{"compound": "Sn2Ni2CuAg3", "space_group": "Amm2", "system": "neutral Ag vacancy (V_Ag) (next to 4 Ag, 4 Ni and 4 Sn), calculated in a cell of 32 atoms", "method": "GGA-PBEsol", "density of states within about 0.4 eV of the Fermi energy [states/eV per atom]": 0.512}
{"compound": "NbWO4", "space_group": "P-6m2", "method": "r²SCAN", "remark": "doubtful", "density of states within about 0.4 eV of the Fermi energy [states/eV per atom]": 0.326}
{"compound": "AlBSb2", "space_group": "R3m", "method": "revTPSS", "density of states within about 0.4 eV of the Fermi energy [states/eV per atom]": 0.084}
{"compound": "Sn2CGe", "space_group": "R3m", "method": "LDA", "elastic stiffness c33 [GPa]": 180.1, "elastic stiffness c44 [GPa]": 41.42}
{"compound": "AlGaO3", "space_group": "R3c", "system": "In at the Ga position (In_Ga), 1/8 substitution", "method": "GGA-PBE", "unit-cell edge length a [Å]": 4.972, "cell length c [Å]": 13.38, "average distance from the dopant site to its 6 nearest neighbors [Å]": 2.163, "per-atom volume change ΔV/V0 [%]": 1.771}
{"compound": "hcp Ru", "space_group": "P6_3/mmc", "method": "GGA-PBE", "density of states within about 0.4 eV of the Fermi energy [states/eV per atom]": 0.838}
{"compound": "alpha-PbO2-type GeO2", "measured": "GeO2 (P42/mnm): volume = 9.21 Å³/atom (diffraction)", "method": "rigid-ion Morse (force field)", "atomic volume [Å³/atom]": 9.3}
{"compound": "Sc4InN5", "space_group": "C2/m", "method": "GGA-PBE", "remark": "doubtful: it includes the strain energy of another functional's geometry", "ΔHf [eV atom⁻¹]": -1.65}
{"compound": "FeLiAs", "space_group": "P4/nmm", "method": "GGA-PBEsol", "total magnetic moment per atom [Bohr magnetons per atom]": 0.12}
{"compound": "Zn2MgO3", "space_group": "Cm", "method": "GGA-PBE", "atomic volume [Å³/atom]": 12.3}
{"compound": "CdMgS2", "space_group": "P3m1", "system": "(11-20) surface, 4.0 Å thick film", "method": "r2SCAN+D4", "VBM depth below vacuum [eV]": 6.72}
{"compound": "AlIn2N3", "space_group": "Cm", "method": "GGA-PBE", "average nearest-neighbor distance around Al (CN = 4) [Å]": 1.942}
{"compound": "Sb4Se3Te3", "space_group": "C2/m", "system": "(010) surface, 4.1 Å thick film", "method": "GGA-PBEsol", "VBM depth below vacuum [eV]": 5.06}
{"compound": "NiAs-type CuSn", "system": "(10-10) surface, 3.6 Å thick film", "method": "PET-OMat-S (machine-learned potential)", "surface energy σ [J m-2]": 0.65}
{"compound": "LaNiSi", "space_group": "I41md", "system": "(110) surface, 5.8 Å film", "method": "r²SCAN", "density of states within about 0.2 eV of the Fermi energy [states/eV per atom]": 0.751}
{"compound": "Al3In2As5", "space_group": "Imm2", "system": "(100) surface, 8.3 Å thick film", "method": "MS2", "VBM depth below vacuum [eV]": 5.46}
{"compound": "Ru2GeSi", "space_group": "P2_1", "system": "(100) surface, 9.6 Å thick film", "method": "GGA-PBE", "work function Φ [eV]": 4.58}
{"compound": "FeNiRbAs2", "space_group": "I-4m2", "system": "(100) surface, 3.8 Å thick film", "method": "GGA-PBE", "remark": "doubtful", "computed band gap Eg [eV]": 0.00}
{"compound": "TiSi", "space_group": "Cmmm", "method": "GGA-PBEsol", "density of states within about 0.2 eV of the Fermi energy [states/eV per atom]": 0.537}
{"compound": "AlBP2", "space_group": "P3m1", "method": "r²SCAN", "unit-cell edge length a [Å]": 3.508, "cell length c [Å]": 17.94}
{"compound": "In3Sc4N7", "space_group": "C2/m", "system": "neutral In vacancy (V_In) (site 2 of 2), calculated in a cell of 42 atoms", "method": "GGA-PBEsol", "average outward movement of the atoms coordinating the defect site [Å]": 0.159, "maximum atomic displacement in the host lattice [Å]": 0.162}
{"compound": "Na12O4BrClI2", "space_group": "I4/mmm", "method": "MACE-MPA-0 (machine-learned potential)", "shear modulus (VRH average) [GPa]": 23.57, "E_VRH [GPa]": 56.37, "ω_max(Γ) of the simulation cell [cm-1]": 322.3, "formation energy referenced to the P4/mmm phases of Na6O2BrI and Na6O2ClI [meV atom⁻¹]": 0.628}
{"compound": "Si7Ge", "space_group": "P-43m", "system": "neutral Si vacancy (next to 1 Ge and 3 Si), 32-atom cell", "method": "GGA-PBE", "remark": "doubtful: the moment doesn't fit the electron count, so bands are partly filled on this k-mesh", "net μ_spin per cell [μ_B]": 0.518, "largest on-site spin moment [μ_B]": 0.044}
{"compound": "tetragonal WSi2", "measured": "volume = 13.48 Å³/atom (diffraction)", "method": "GGA-PBE", "atomic volume [Å³/atom]": 13.7}